DFT results

FeCoPdNi (Pmmm), substitutional silver impurity at the iron site (Ag(Fe)), 12.5% Ag | DFT-PBEsol | lattice parameter a 3.572 Å | lattice parameter b 3.614 Å | length of lattice vector c 3.699 Å | average of the 12 shortest interatomic distances from the doping site 2.634 Å | change in average atomic volume 1.501 %
Cu, (0001)-oriented film, about 10 Å thick, with Co for the outermost Cu | DFT (LDA) | density of states N(E) averaged over approximately EF ± 0.2 eV 0.959 states/eV per atom | electron spin polarization in an energy window around EF -64.21 % | highest spin magnetic moment among all atomic sites 1.762 μ_B
Ta3Nb3C5N (C2) | DFT-PBE | formation enthalpy -0.33 eV per atom
Hf3Ti2SiC6 (P31m) | DFT-PBE (remark: doubtful: it includes the strain energy of another functional's geometry) | formation enthalpy -0.44 eV per atom
NaTl-type LiZn(111) surface, 10.5 Å film | DFT-r2SCAN (remark: doubtful) | density of states N(E) averaged over approximately EF ± 0.2 eV 0.315 states/eV per atom
CdZnCl4 (C2/m) | HSE06@PBE | calculated energy band gap 5.04 eV
Y2Pd2Pb (P4/mbm), neutral antisite palladium on the lead sublattice (Pd(Pb)), 30-atom cell, from the pure elements | DFT-PBEsol | formation energy E_f 0.33 eV
Te-I | HSE06@PBE | calculated energy band gap 0.57 eV [observed: band gap 0.33 eV]